We ran r2SCAN meta-GGA on AlSiU (P63/mmc) and found that its largest atomic moment is 2.41 μB, its magnetisation is 0.00 T, its size of the spin polarisation at Fermi level is 0.0 % and its lead of parallel spins over the best other order is -30 meV per magnetic atom.

When lanthanum tritelluride (Cmcm) is calculated with optB86b-vdW, the formation energy is -1.10 eV per atom.

When Br5KLi4 (Cc) is calculated with r²SCAN+rVV10, the volume is 27.7 Å³ per atom.

We ran r²SCAN+U on La2CrO2Cl4 (P-1) and found that its formation energy is -2.80 eV per atom.

We ran r2SCAN meta-GGA on MnOs3Ru (Pmma) and found that its calculated band gap is 0.00 eV.

We ran HSE06 hybrid DFT on Ba3BeS4 (I-43m) and found that its volume is 25.9 Å³ per atom.

When Ca2SrTl (I-4) is calculated with DFT (PBE), the magnetic moment is 0.00 μB per atom.

When Na4(CO3)F2 (C2) is calculated with r2SCAN meta-GGA, the calculated least direct gap is 4.26 eV.

We ran r2SCAN meta-GGA on Ba4Fe3O12Zr (Im-3) and found that its largest atomic moment is 3.04 μB, its magnetisation is 0.54 T and its lead of parallel spins over the best other order is 9 meV per magnetic atom.

We ran r2SCAN meta-GGA on the NiRhSc2 (111) surface (Fm-3m) (NSP calculation) and found that its work function is 3.38 eV.

We ran r²SCAN+rVV10 on F12P2Pb (P-4m2) and found that its calculated band gap is 7.12 eV.

We ran r2SCAN meta-GGA on NiV2N2 (I4/mmm) (no spin) and found that its density is 6.67 g/cm³, its cohesive energy is 5.60 eV/atom and its states at Fermi level is 0.70 per eV per atom.

We ran r2SCAN meta-GGA on RhZn2 (I41/amd) and found that its volume is 13.6 Å³ per atom.

We ran r2SCAN meta-GGA on BBe2Co4Li (I4/mmm) and found that its formation energy is 0.03 eV per atom.

We ran r²SCAN+rVV10 on Cl7FeSe (P1) and found that its largest atomic moment is 3.74 μB, its magnetisation is 0.00 T and its lead of parallel spins over the best other order is -3 meV per magnetic atom.

When Cl12Mn3W2 (Cm) is calculated with r²SCAN+U+rVV10 (remark: the magnetic order is undecided), the largest atomic moment is 4.49 μB and the magnetisation is 0.41 T.

We ran r²SCAN+rVV10 on Bi2C42O3 (P3) and found that its volume is 10.9 Å³ per atom.

When Be2GaPTe2 (P3m1) is calculated with r2SCAN meta-GGA, the density is 4.75 g/cm³, the energy above competing phases is 18 meV/atom and the cohesive energy is 3.53 eV/atom.

When rhombohedral lanthanum cobalt manganite (transition: Curie) is calculated with PBE force theorem, the Curie-Weiss temperature by the force theorem is 466 K and the magnon bandwidth by the force theorem is 203 meV.

When CsF3MoO2 (Imm2) is calculated with r²SCAN+rVV10, the magnetic moment is 0.00 μB per atom.

When the CePt3 (111) surface (Pm-3m) is calculated with r2SCAN meta-GGA, the surface energy is 1.44 J/m².

When LuCuS2 (Pnma) is calculated with r²SCAN+rVV10, the volume is 19.4 Å³ per atom. When it is measured, the volume is 20.06 Å³/atom (diffraction).

When barium aluminosilicate (P-3) is calculated with HSE06 hybrid DFT, the calculated least direct gap is 6.88 eV.

We ran r²SCAN+rVV10 on Hf3TeSe2S3 (Cmc21) and found that its volume is 25.7 Å³ per atom.

We ran HSE06 hybrid DFT on As2MnSrZn (P-3m1) and found that its calculated least direct gap is 0.87 eV.

We ran r²SCAN+U on Cl2Mn2O (Fdd2) and found that its largest atomic moment is 4.07 μB, its magnetisation is 0.00 T and its lead of parallel spins over the best other order is -58.9 meV per magnetic atom.

We ran r2SCAN meta-GGA on CuF6Np (I4/m) and found that its formation energy is -3.12 eV per atom.

We ran r2SCAN meta-GGA on K2Li2O4Pb (P-1) and found that its mass that the first step gives off as O2 is 2.9 %.

When As3Li15Sb2 (P63/mmc) is calculated with r²SCANh, the formation energy is -0.80 eV per atom.

We ran r2SCAN meta-GGA on Ca2Li4RbSb3 (R-3m) and found that its bulk modulus is 27 GPa.

We ran r2SCAN meta-GGA on C4K2Mg (P42/nnm) and found that its magnetic moment is 0.00 μB per atom.

We ran r2SCAN meta-GGA on SrMnP2 (Cmme) and found that its formation energy is -0.89 eV per atom.